DFT results

With DFT (r2SCAN), we obtain for orthorhombic CuPbO2 (space group Imma) a density of 8.87 g/cm³, an energy above the convex hull of competing phases of 37 meV atom⁻¹ and a cohesive energy Ec of 4.07 eV/atom. With DFT (r2SCAN), we obtain for a (105)-oriented surface of tetragonal Be4Ti (space group I4/mmm) a surface energy per unit area of 2.30 J/m². With DFT (r2SCAN), we obtain for double perovskite IrFeCa2O6 a first-step weight loss due to O2 release of 1.3 %. With G0W0 with spin-orbit coupling, we obtain for trigonal Sn3BaO4 (space group P-3m1) a calculated E_gap of 2.65 eV. Calculations on calcite-type gallium borate (spin-restricted) with hybrid DFT (HSE06) yield a calculated direct band gap of 6.25 eV and a density of 4.98 g/cm³. With DFT (r2SCAN), we obtain for triclinic Zn5Cu7 (space group P-1) a bulk modulus B0 of 138 GPa. Calculations on cubic In26SbN27 (space group F-43m) with r2SCANh yield a heat of formation of -0.05 eV/atom. Calculations on SrPb3S4 (space group Pm-3m) with G₀W₀@r2SCAN (with r2SCAN's spin-orbit coupling added) yield a calculated direct QP gap (G₀W₀+SOC) of 0.63 eV and a calculated Eg,dir − Eg (G0W0+SOC) of 0.00 eV. Experiment gives Ta (P-421m) a volume of 18.34 Å³/atom (diffraction). Calculations on hexagonal tantalum (space group P6_3/mmc) (spin-restricted) with DFT (r2SCAN) yield a V/N of 18.6 Å3/atom. With r2SCAN+rVV10, against HSE06's band edges, we obtain for a Sn dopant on a Te site (Sn_Te) in tetragonal Al2GeTe (space group I-42d) a donor ionization energy ΔED from the conduction band edge of 1.56 eV and a distance of the deepest charge transition level from the closer band edge of 0.69 eV. Calculations on cubic VGa26N27 (space group Fm-3m) with r2SCANh yield a density of 7.42 g/cm³ and an energy above the convex hull of competing phases of 469 meV atom⁻¹. Calculations on tetragonal GeSiO4 (space group I-4) with DD-r2SCANH with spin-orbit coupling yield a lowest direct band-to-band transition energy minus band gap in DD-r2SCANH of 0.09 eV. Calculations on the (20-1) surface of InGa7Nb8O32 (space group Cm) with DFT (r2SCAN) yield a surface energy per unit area of 0.70 J/m². Calculations on monoclinic VSc23Y8O48 (space group P2) with DFT (r2SCAN) (remark: the magnetic order is undecided) yield a net spin moment of 0.03 μ_B/atom. With DFT (r2SCAN), we obtain for a (100)-oriented surface of tetragonal GaFe7 (space group I4/mmm) (slab: large) a r²SCAN adsorption energy of F of -1.38 eV. With DFT (r2SCAN), we obtain for the (100) surface of SrB6 (space group Pm-3m) a surface energy per unit area of 2.74 J/m².